First-principles data

According to r2SCAN+rVV10, the (1 0 0) surface of AuIn4 (C2/m) (film thickness 6.1 Å) has a density of states N(E) averaged over approximately EF ± 0.2 eV of 0.464 states/eV per atom. According to PBEsol, the (11-20) surface of SnGe (R-3m) (8.6 Å film, hydrogen-capped) has an E_vac − E_CBM of 3.99 eV. According to rev-vdW-DF2, a Cl-on-Se substitution (Cl_Se) in Mo2SeTe3 (P-6m2) (1-in-6 replacement) has an a-axis length of 3.474 angstrom, a c of 27.54 angstrom, an average nearest-neighbor distance at the 3-coordinate dopant site of 2.559 angstrom and a relative change in mean atomic volume of -0.376 %. According to PBEsol, the (11-20) surface of WC-type molybdenum mononitride (film thickness 8.6 Å) has a density of states N(E) averaged over approximately EF ± 0.2 eV of 0.632 states/eV per atom. At the PBEsol level, the (0001) surface of hexagonal Na3Bi (P63/mmc) (9.6 Å film) shows a γ_surf of 0.26 J/m2. At the LDA level, a nanosheet of Hf2ZrS6 (C2/m) (1-layer slab) shows a theoretical lowest direct bandgap of 1.107 eV. According to PBE, the (001) surface of rock-salt TiN (Fm-3m) (12.6 Å film) has a density of states N(E) averaged over approximately EF ± 0.2 eV of 0.357 states/eV per atom. At the r2SCAN level, the (11-20) surface of CdMgTe2 (P3m1) (4.6 Å film) shows an ionization potential of 6.07 eV. At the HSE06 level, a nanosheet of gallium germanium telluride (GaGeTe) (R-3m) (1-layer slab) shows an ionization potential of 5.36 eV. At the PBE level, Mg3ZnCd2Te6 (P31m) (remark: doubtful: it includes the strain energy of another functional's geometry) shows a mixing energy relative to MgZnTe2 and MgCdTe2 in the P3m1 structure of -3.681 meV atom⁻¹. At the revPBE level, the (11-20) surface of CoRhAl (P3m1) (film thickness 4.0 Å) shows a density of states N(E) averaged over approximately EF ± 0.2 eV of 1.044 states/eV per atom, a spin polarisation of the electronic states near the Fermi level of -49.99 % and a largest single-site spin moment (m_max) of 1.696 μ_B. At the r2SCAN+D3(BJ) level, a Zr-on-Hf substitution (Zr_Hf) in hafnium nitride iodide (HfNI) (R-3m) (1-in-8 replacement) shows an a-axis length of 3.685 angstrom, a c of 31.49 angstrom, an average nearest-neighbor distance at the 4-coordinate dopant site of 2.179 angstrom and a relative change in mean atomic volume of 0.325 %. According to PBEsol, V substituting for Ta in TaNbC2 (P3m1) (1 in 9) has a substitution energy E_sub of 0.42 eV. At the PBE level, the (1 0 0) surface of rutile (titanium(IV) oxide) (film thickness 7.0 Å) shows an ionization potential of 7.77 eV. Experimentally, TiO2 (P42/mnm) has an ionisation energy of 7.36 eV (single crystal, (001) face, photoelectron spectroscopy). At the PW91 level, the (1 0 0) surface of WMo (Cmmm) (film thickness 9.4 Å) (remark: doubtful: it includes the strain energy of another functional's geometry) shows a γ_surf of 3.68 J/m2. At the PBEsol level, the (11-20) surface of BaPtSb (P-6m2) (9.1 Å film) shows a theoretical band gap of 0.00 eV. Experiment gives bulk BaPtSb (P-6m2) a band gap of 0 eV (a metal, no gap). At the PBE+D3(BJ) level, a nanosheet of MoReSe4 (Cm) (1-layer slab) shows a density of states N(E) averaged over approximately EF ± 0.2 eV of 0.415 states/eV per atom. At the r2SCAN level, Cl substituting for Br in La3GaBr3 (Pm-3m) (1 in 12) shows a density of states N(E) averaged over approximately EF ± 0.4 eV of 0.327 states/eV per atom. According to SevenNet-l3i5 (machine-learned potential), the (11-20) surface of InAlPAs (R3m) (film thickness 10.3 Å) has a γ_surf of 0.50 J/m2. At the WC level, the (0 0 1) surface of molybdenum (Mo) (Im-3m) (film thickness 9.5 Å) shows a workfunction of 3.91 eV. In the lab, the (001) surface of Mo (Im-3m) shows a work function of 4.4 eV (single crystal, (001) face). According to HSE03, the (10-10) surface of WZ aluminium arsenide (film thickness 10.4 Å) has an E_vac − E_CBM of 3.66 eV. In experiments on AlAs (F-43m), the electron affinity is 3.5 eV (300 K). According to PBEsol, Cu2NCl (C2) has an a-axis length of 4.974 angstrom, a lattice parameter b of 5.033 angstrom, a c of 5.364 angstrom, a theoretical density of 4.587 g/cc, a mean NN distance of 1.932 angstrom and a β (conventional cell) of 107.9 °. At the HSE06@PBE level, a neutral S-on-Se antisite (S_Se) in Cd3S2Se (Imm2) (30-atom supercell) shows a theoretical maximum bandgap in the neighbourhood of the Fermi energy of 1.799 eV and a theoretical electronic gap between occupied and empty levels of 1.799 eV. At the r2SCAN+D3(BJ) level, the (010) surface of SrCl2 (Pnnm) (13.3 Å film) shows an ionization potential of 7.87 eV. At the MS2 level, a slab model of the (110) surface of copper (Cu) (around 8 Å in thickness) shows a workfunction of 4.52 eV. At the HSEsol level, the (1 1 0) surface of zinc-blende indium monoantimonide (film thickness 14.1 Å) shows an E_vac − E_CBM of 4.06 eV. In the lab, the (110) surface of InSb (F-43m) shows an electron affinity of 4.59 eV (single crystal, (110) face, photoelectric threshold minus gap). At the PBE level, the (10-11) surface of BaCd2P2 (P-3m1) (3.4 Å film) shows an ionization potential of 3.91 eV. At the PBEsol level, the (11-20) surface of NiAuSn2 (P-3m1) (film thickness 12.5 Å) (remark: doubtful: it includes the strain energy of another functional's geometry) shows a γ_surf of 1.07 J/m2. According to PBEsol, the (11-20) surface of MgZnSe2 (R3m) (film thickness 6.1 Å) has a mean NN distance of 2.430 angstrom, a slab thickness d between the centres of the outermost atoms of 4.479 angstrom and a separation of the closest pair of atoms of 2.368 angstrom. According to PET-OMat-S (machine-learned potential), RhCo (P-6m2) has a lowest zone-centre optic mode frequency (negative when imaginary) of 163.2 1/cm. According to PBEsol, the (11-20) surface of Sn2SeTe (R-3m) (film thickness 6.5 Å) has a workfunction of 4.32 eV. At the HSE06@PBE level, a slab model of the (10-10) surface of MgCd2Zn3O6 (~10 Å slab cut parallel to the {11-20} planes of the hexagonal parent structure) shows a theoretical lowest direct bandgap of 2.610 eV.